Computed values

MACE-MPA-0 (machine-learned potential) run on VCrGaC (space group P-3m1) finished: volume per atom = 11.7 Å³ per atom
r2SCAN meta-GGA run on ZrTiV₃Fe (space group R3m, no. 160) finished: volume per atom = 14.9 Å³ per atom
SevenNet-0 (machine-learned potential) run on CoPtNi2Ge2 (space group P4mm) finished: volume per atom = 13.2 Å³ per atom
r2SCAN-L run on MgCdTe2 (space group Amm2) finished: volume per atom = 34.8 Å³ per atom
r2SCAN+D3(BJ) run on C₆H₁₁Cl₃O₂ (space group P2₁/c, no. 14) finished: volume per atom = 10.0 Å³ per atom [measured: volume = 11.32 Å³/atom (223 K, diffraction)]
SevenNet-l3i5+D3(BJ) (machine-learned potential) run on B2Br3I3 (space group P-6), at 1 GPa finished: volume per atom = 31.4 Å³ per atom
PET-OMAD-S (machine-learned potential) run on Ga6Al2As5Sb3 (space group R3m) finished: volume per atom = 25.0 Å³ per atom
DFT (PBEsol) run on NbMnIn (space group P63/mmc) finished: volume per atom = 16.6 Å³ per atom
DFT (PBEsol) run on TcPt₃O₆ (space group Cmmm, no. 65), +3% (010) biaxial strain finished: volume per atom = 11.5 Å³ per atom
r2SCAN meta-GGA run on LuPt2Al2 (space group P4/nmm) finished: volume per atom = 17.8 Å³ per atom
r2SCAN+rVV10 run on CdHg₂Te₃ (space group P3̄m1, no. 164) finished: volume per atom = 27.6 Å³ per atom
HSE06 hybrid DFT run on Si-III, uniaxial strain ∥ [001]: +1.2% finished: volume per atom = 18.2 Å³ per atom [measured: unstrained Si (Ia-3): volume = 18.26 Å³/atom (diffraction)]
PET-OMat-S (machine-learned potential) run on MgPtNiIn (space group F-43m), at 4 GPa finished: volume per atom = 15.6 Å³ per atom
EAM (force field) run on Fe3Cu5 (space group P2/m) finished: volume per atom = 11.9 Å³ per atom
MACE-MPA-0 (machine-learned potential) run on Mg₂Be₂ZnTe₅ (space group R3m, no. 160), under an applied pressure of 0.5 GPa finished: volume per atom = 22.5 Å³ per atom
r2SCAN meta-GGA run on LaFeSnN (space group P4/nmm, no. 129), magnetic ordering: ferromagnetic finished: volume per atom = 18.6 Å³ per atom
rev-vdW-DF2 run on ZrTiSnS₆ (space group R3̄, no. 148), R3̄ ordering, 100% unlike pairs finished: volume per atom = 21.6 Å³ per atom
MACE-MPA-0 (machine-learned potential) run on BaSe₂Te (space group P4̄2₁m, no. 113) finished: volume per atom = 31.6 Å³ per atom
PET-OMAD-S+D3(BJ) (machine-learned potential) run on C₁₀H₆O₆ (space group C2/c, no. 15), under an applied pressure of 0.5 GPa finished: volume per atom = 9.4 Å³ per atom [measured: C10H6O6 (C2/c) at ambient pressure: volume = 10.47 Å³/atom (296 K, diffraction)]
MACE-MPA-0 (machine-learned potential) run on Ta₃Fe₂Cu (space group P4/mmm, no. 123) finished: volume per atom = 14.6 Å³ per atom
r2SCAN meta-GGA run on monoclinic ScOF, -1% (001) biaxial strain finished: volume per atom = 11.4 Å³ per atom [measured: unstrained ScOF (P21/c): volume = 11.46 Å³/atom (diffraction)]
r2SCAN+SOC run on Ag₂Al (space group Cmcm, no. 63) finished: volume per atom = 16.4 Å³ per atom
HSE06 hybrid DFT run on SrCa₄MgO₆ (space group C2/m, no. 12) finished: volume per atom = 13.7 Å³ per atom
r2SCAN-L run on Sc₃AlO (space group Pm3̄m, no. 221), -3% (111) biaxial strain finished: volume per atom = 16.0 Å³ per atom
r2SCAN meta-GGA run on Y5Ge3 (space group P63/mcm), at 3 GPa finished: volume per atom = 24.2 Å³ per atom
DFT (PBEsol) run on AgTlTe2 (space group I-42d) finished: volume per atom = 33.8 Å³ per atom [measured: AgTlTe2 (I-4m2): volume = 29.23 Å³/atom (diffraction)]
PET-MAD-S 1.6 (machine-learned potential) run on L12-ordered AgCu₃ finished: volume per atom = 13.0 Å³ per atom
MACE-MPA-0 (machine-learned potential) run on BaSrNb₂O₆ (space group Fm3̄m, no. 225) finished: volume per atom = 13.9 Å³ per atom
MACE-MPA-0 (machine-learned potential) run on Ca₃NiMnO₆ (space group R3̄c, no. 167), -2.4% (112̄0) biaxial strain (remark: not the ground state) finished: volume per atom = 11.5 Å³ per atom
DFT (PBEsol) run on LaPdZn (space group Pnma, no. 62) finished: volume per atom = 20.7 Å³ per atom
HSEsol run on Pd₂Sb (space group Cmc2₁, no. 36) finished: volume per atom = 16.8 Å³ per atom
r2SCAN meta-GGA run on CrRuP (space group Pnma), +2.4% biaxial strain in the (001) plane finished: volume per atom = 13.8 Å³ per atom